DFT results

trigonal LiNbO3, +0.5% isotropic strain within the (0001) plane by DFT-PBEsol → volume 11 Å³ per atom; vs experimental value: unstrained LiNbO3 (R3c): volume = 10.61 Å³/atom (293 K, diffraction)
monoclinic rubidium potassium oxide (RbKO6) (space group #12) by DFT-PBEsol → lowest optical phonon at the zone centre (negative if imaginary) 38.65 cm⁻¹
tetragonal Al2BSb3 (space group #119) by PET-OMAD-S (machine-learned potential) → shear modulus (Hill average) 31.69 GPa, Young's modulus (Hill average) 81.14 GPa, elastic constant C11 106.0 GPa, elastic constant C12 27.19 GPa, elastic constant C13 46.92 GPa, elastic constant C33 101.1 GPa
orthorhombic W-Ru-Rh-Pt compound WRuRhPt (space group #47) by DFT-HSE06 → computed band gap 0.0 eV
tetragonal Zr2Ti2GeSi (space group #99) by PET-OMat-S (machine-learned potential) → bulk modulus 124 GPa
trigonal hafnium niobium vanadium nitride (HfNbV2N4) (space group #156) by SevenNet-l3i5 (machine-learned potential) (remark: doubtful: it relaxed to a cell whose proportions differ from the given one's by over 8%) → shear modulus (Hill average) 59.13 GPa, Young's modulus (Hill average) 166.7 GPa, elastic constant C11 449.6 GPa, elastic constant C12 199.4 GPa, elastic constant C13 226.2 GPa, elastic constant C33 595.9 GPa
trigonal cadmium mercury zinc sulfide (Cd3Hg2ZnS6) (space group #156) by HISS+SOC → computed band gap 1.7 eV
monoclinic In6Al2Sb5As3 (space group #8) by DFT-r2SCAN → density 5.274 g/cm³, mean distance to the nearest neighbour 2.651 Å, lattice constant a 14.68 Å, lattice constant b 4.454 Å, lattice constant c 15.41 Å, β of the conventional cell 99.85 °
monoclinic titanium sulfide (TiS2) (space group #8) by rVV10 → density of states within about 0.4 eV of the Fermi level 0.645 states/eV per atom, highest zone-centre vibration of the computed cell 383.1 cm⁻¹
orthorhombic SnHf2SiO8 (space group #71) by DFT-PBEsol → volume 11 Å³ per atom
VNb3C2P2 (space group P3m1) by DFT-HSE06 → computed band gap 0.0 eV
Mg2Sb2Se3SI2 (space group Cm) by DFT-PBEsol → formation energy -0.8 eV per atom